Computed values

| Formula | Space group | expt. | Theory | Result |
|---|---|---|---|---|
| monoclinic C2 Si3 | Cm, monoclinic | - | r²SCAN | density 3.029 g/cm³; mean distance to the nearest neighbour 1.823 Å; lattice constant a 10.38 Å; lattice constant b 2.780 Å; lattice constant c 9.245 Å; β of the conventional cell 117.1 ° |
| tetragonal Al1 Fe2 Mo1 N1 | P4/mmm, tetragonal | - | r²SCAN | density 6.974 g/cm³; mean distance to the nearest neighbour 2.089 Å; lattice constant a 3.807 Å; lattice constant c 4.084 Å; mean distance from the Al site to its 12 nearest neighbours 2.759 Å |
| monoclinic As1 Ga3 P1 Sb1 | Cm, monoclinic | - | r²SCAN | density 5.069 g/cm³; mean distance to the nearest neighbour 2.432 Å; lattice constant a 21.13 Å; lattice constant b 4.072 Å; lattice constant c 7.055 Å; β of the conventional cell 109.4 ° |
| trigonal C2 N1 V1 Zr2 | P-3m1, trigonal | - | r²SCAN | density 6.629 g/cm³; mean distance to the nearest neighbour 2.222 Å; lattice constant a 3.198 Å; lattice constant c 7.677 Å; mean distance from the V site to its 6 nearest neighbours 2.169 Å |
| tetragonal Mo2 P1 Si1 | P4mm, tetragonal | - | r²SCAN | density 7.548 g/cm³; mean distance to the nearest neighbour 2.504 Å; lattice constant a 3.161 Å; lattice constant c 5.526 Å; mean distance from the Mo site to its 14 nearest neighbours 2.836 Å |
| cubic double perovskite Ba2ScTaO6 | - | a = 8.226 Å (powder, synchrotron X-ray diffraction) | r²SCAN | density 7.091 g/cm³; mean distance to the nearest neighbour 2.193 Å; lattice constant a 8.237 Å; mean distance from the Sc site to its 6 nearest neighbours 2.120 Å |
| rhombohedral Si4 Sn1 | R-3m, rhombohedral | - | r²SCAN | density 3.361 g/cm³; mean distance to the nearest neighbour 2.398 Å; lattice constant a 4.004 Å; lattice constant c 49.31 Å; mean distance from the Sn site to its 4 nearest neighbours 2.539 Å |
| monoclinic As3 Cu2 P1 Sn2 Y2 | Cm, monoclinic | - | r²SCAN | density 5.835 g/cm³; mean distance to the nearest neighbour 2.589 Å; lattice constant a 15.96 Å; lattice constant b 4.083 Å; lattice constant c 7.047 Å; β of the conventional cell 98.36 ° |